Computed values

crystal & symmetry & system & functional & remark & result & experimental value \\
\hline
CuRhO2 & I41/amd & - & PET-OMat-S (machine-learned potential) & without LO-TO splitting & highest optical phonon frequency at Γ 469 1/cm & - \\
Ga2S3 & Imm2 & at 2 GPa & LDA & without LO-TO splitting & highest optical phonon frequency at Γ 405 1/cm & Ga2S3 (Cc) at ambient pressure: highest zone-centre phonon 407 cm⁻¹ (powder, Raman scattering) \\
BiSbTe3 & - & sheet & GGA-PBE & - & lattice parameter a 4.359 Å; b lattice parameter 7.566 Å; avg. NN distance rNN 3.041 Å; geometric thickness (center to center of the outermost atoms) 7.500 Å & - \\
RhNi2AgAl4 & P4/mmm & - & PW91 & doubtful: it includes the strain energy of another functional's geometry & enthalpy of formation -0.52 eV/atom & - \\
GaAlNSb & P3m1 & - & r²SCAN & - & enthalpy of formation 0.03 eV/atom & - \\
Na3Cl2Br & P-6m2 & - & revPBE+D3(BJ) & - & enthalpy of formation -1.93 eV/atom & - \\
CdZnCl4 & - & sheet & LDA & - & lowest q = 0 optical phonon frequency ν_opt (minus sign if imaginary) 58.59 1/cm & - \\
Sc3GaN4 & Pmmm & on the lattice of Sc3InN4 & r2SCAN+rVV10 & - & calculated Eg 0.96 eV & - \\
InSc2BN4 & Cm & - & MACE-MPA-0 (machine-learned potential) & - & cell volume per atom 12.5 Å³/atom & - \\
Ga4Al2P5Sb & Pm & constrained to the Ga4Al2As5Sb lattice & LAK & - & calculated lowest direct bandgap 0.898 eV & - \\
ScB2N3 & Cm & - & GGA-PBE & - & cell volume per atom 10.5 Å³/atom & - \\
CdMgZn2Se4 & P-42m & +1.6% biaxial strain in the (110) plane & PET-OMat-S (machine-learned potential) & - & cell volume per atom 26.5 Å³/atom & - \\
Pb3Si3N8 & P-6 & - & PBE0 & - & calculated Eg 1.93 eV & - \\
SnHfO2S & P4/mmm & external pressure of 2 GPa & GGA-PBEsol & - & hole eff. mass (directional harmonic avg.) 0.107 mₑ & - \\
TiNbI8 & C2 & - & HSE & - & max. atomic spin moment ms 0.794 μB & - \\
RuCo & Pm & biaxial ε∥ = +1.5%, (001) plane & SevenNet-l3i5 (machine-learned potential) & - & energy relative to the unstrained structure 6.596 meV per atom; ⟨σ∥⟩ (tension positive) 5.423 GPa & - \\
BaSrTi2O6 & P4/mmm & uniaxial strain ε = +1% along [001] & GGA-PBE & - & effective mass of electrons 0.60 mₑ & - \\
ScInAlN3 & P3m1 & +5.4% shear, axes [1-100] and [0001] & HSEsol & - & calculated lowest direct bandgap 2.506 eV & - \\
Ag5NiSn2 & Pm & +1% (100) biaxial strain, out-of-plane dimension fixed & SevenNet-0 (machine-learned potential) & - & energy relative to the unstrained structure 1.872 meV per atom; ⟨σ∥⟩ (tension positive) 1.585 GPa & - \\
HfZr2TiO8 & Pm & - & GGA-PBE & - & cell volume per atom 20.2 Å³/atom & - \\
SnGe4SiN8 & C2/m & +2.4% (010) biaxial strain, out-of-plane dimension fixed & PET-OMAD-S (machine-learned potential) & - & energy relative to the unstrained structure 19.94 meV per atom; ⟨σ∥⟩ (tension positive) 12.10 GPa & - \\
Ag2Se & Pn-3m & - & GGA-PBEsol & - & cell volume per atom 30.2 Å³/atom & Ag2Se (P212121): volume 19.86 Å³/atom (290 K, diffraction) \\
YSc2GaN4 & C2/m & uniaxial strain ε = -2.4% along [001] & GGA-PBEsol & doubtful: the gap is so narrow that the bands may be inverted & effective mass of electrons 0.19 mₑ & - \\
Ta2Ti2Si3Ge & Pm & - & r²SCAN & - & N(E) within ~0.2 eV of EF 0.393 states/eV per atom & - \\
TaNb5N6 & C2/m & biaxial ε∥ = +1%, (001) plane & GGA-PBEsol & - & N(E) within ~0.4 eV of EF 0.392 states/eV per atom; ⟨σ∥⟩ (tension positive) 6.242 GPa & - \\
TaWTe4 & - & sheet & GGA-PBE & - & N(E) within ~0.2 eV of EF 0.657 states/eV per atom & - \\
NbW3C4 & Imm2 & biaxial ε∥ = -3%, (100) plane & GGA-PBE & - & cell volume per atom 10.4 Å³/atom & - \\
SnSi3 & P-4m2 & - & PET-OMAD-S (machine-learned potential) & - & cell volume per atom 23.2 Å³/atom & - \\
NbW3S7Se & Cm & uniaxial strain ε = +1% along [100] & vdW-DF2 & - & calculated Eg 0.00 eV & - \\
Al4N3Sb & P3m1 & external pressure of 2 GPa & SevenNet-0 (machine-learned potential) & - & cell volume per atom 14.0 Å³/atom & - \\
Sn2SSe3 & P3m1 & - & PBE+D3(BJ) & - & calculated lowest direct bandgap 0.846 eV & - \\
In2SbBi & P-4m2 & - & GGA-PBE & - & cell volume per atom 38.4 Å³/atom & - \\